DFT results

wurtz-stannite CdCu2S4Si, chromium at the cadmium position, 1 out of 4 by PBEsol+DMFT => long-time d-shell moment in the paramagnet (maximum over sites) 4.541 μB, largest equal-time local magnetic moment of any d shell 4.595 μB
CaV2O4 [I41/amd] by HSE06 => calculated largest energy gap near the Fermi level 2.499 eV, calculated energy separation between the highest filled and lowest empty states 2.499 eV, highest spin moment of any atom 1.649 μB [experiment: CaV2O4 (antiferromagnetic low-temperature phase, P21/c): ordered moment = 1.06 μB (for V, neutron powder diffraction); CaV2O4 (calcium ferrite type, Pnma): optical gap = 0.07 eV (polycrystal, optical conductivity)]
Al5CoCuNi3 [P4mm, tetragonal], platinum at the nickel position (site 1 of 3), 1 out of 12 by r²SCAN (remark: doubtful: it includes the strain energy of another functional's geometry) => substitution energy -0.63 eV
(010) AsBaF surface [C2/m, monoclinic], film thickness 4.5 Å by vdW-DF3-opt1 (remark: doubtful) => density of states within about 0.2 eV of the Fermi energy 0.323 states/eV per atom
(11-20) As2AuCs3K2 surface [R-3m, rhombohedral], film thickness 8.9 Å by HSE06 => calculated E_g (direct) 0.535 eV
orthorhombic AgCNS, tungsten at the silver position, dopant: W, 25% by HSE06 => calculated energy separation between the highest filled and lowest empty states 0.000 eV
Sr2Sb2Te [I4/mmm], (101) surface, 8.3 Å film by HISS => CBM depth below vacuum 2.29 eV
Ag4GeSe8TiZn2 [C2, monoclinic] by r²SCAN => electron band mass 0.22 m_0